formula & symmetry & system & method & remark & result & experiment \\
\hline
CsC2O2 & C2/m & uniaxially strained by +2.4% along [010], zero transverse strain & r²SCAN & - & mean NN distance 1.623 angstrom; shortest Cs–neighbor distance in the first coordination shell 3.103 angstrom; maximum first-shell Cs–neighbour separation r_max 3.206 angstrom & - \\
RbCu2VS4 & Ama2 & +2.25% shear deformation between [100] and [010] & r²SCAN & - & elastic strain energy 0.192 meV/atom; σ_shear 0.119 GPa & - \\
NbRuIrCu & Pmmm & - & r²SCAN & - & electrical resistivity at 300 K 26 μΩ cm & - \\
RbKSb2S4 & C2 & biaxially strained by +1.6% in the (001) plane & DD-RSH-CAM & - & calculated Eg 3.1 eV & - \\
MgTiPdIn & P4mm & on the lattice of MgTiCuIn & r²SCAN & - & resistivity–mean free path product in the basal plane 17.30 10⁻¹⁶ Ω m²; bulk resistivity × MFP, c direction 9.125 10⁻¹⁶ Ω m² & - \\
Ba2Tl2O5 & Ima2 & - & GGA-PBEsol & - & mean atomic volume 18 Å^3/atom & Ba2Tl2O5 (Pnma): volume = 18.17 Å³/atom (diffraction) \\
SrMgAlNbO6 & F-43m & - & GW (G0W0@HSE06) & - & E_onset (α = 10 μm⁻¹) 5.321 eV; reflectance at 589 nm 11.89 %; RI at 589 nm 2.053; extinction coefficient k at 589 nm 0.000; RI at 193 nm 2.227; extinction coefficient k at 193 nm 1.894 & - \\
Al2STe2 & Imm2 & - & r²SCAN & - & theoretical density 3.822 g cm⁻³; average nearest-neighbor distance for aluminum atoms 2.199 angstrom & - \\
CsCl2 & C2/m & - & PBEsol+D3(BJ) & - & mean atomic volume 34 Å^3/atom & - \\
In2AlNAs2 & I-4m2 & biaxially strained by +1% in the (001) plane & MS1 & - & elastic strain energy 1.386 meV/atom; average in-plane normal stress (+ tensile, − compressive) 1.116 GPa & - \\
YZnP & P-6m2 & - & GGA-PBEsol & without LO-TO splitting & maximum zone-center phonon frequency (no LO-TO splitting) 342 1/cm & - \\
MgAg2GeTe4 & I-42m & - & GW (G0W0@r²SCAN) & - & calculated Eg 0.9 eV & - \\
α-B & - & - & MACE-MPA-0 (machine-learned potential) & - & mean atomic volume 7 Å^3/atom & volume = 7.32 Å³/atom (diffraction) \\
BaSnTe2 & R-3m & - & r²SCAN & - & theoretical density 5.537 g cm⁻³; mean NN distance 3.322 angstrom; unit-cell parameter a 4.753 angstrom; lattice parameter c 23.52 angstrom; mean distance d_avg of the 6 nearest atoms from the Ba site 3.482 angstrom & - \\
AgCu2AsTe4 & I-42m & - & r²SCAN & - & frequency of the lowest Γ-point optical mode (negative values denote imaginary frequencies) 36.13 1/cm; average lattice thermal conductivity at 300 K 2.832 W m-1 K-1; κL (⊥ c, 300 K) 3.072 W m-1 K-1; lattice contribution to the c-axis thermal conductivity at 300 K 2.353 W m-1 K-1; mean κ_lat of the monoisotopic crystal at T = 300 K 2.852 W m-1 K-1 & - \\
Ba3SrZn2S6 & Cm & - & GGA-PBEsol & - & frequency of the lowest Γ-point optical mode (negative values denote imaginary frequencies) -47.00 1/cm; average high-frequency dielectric constant 5.966; polarization-averaged long-wavelength refractive index 2.442 & - \\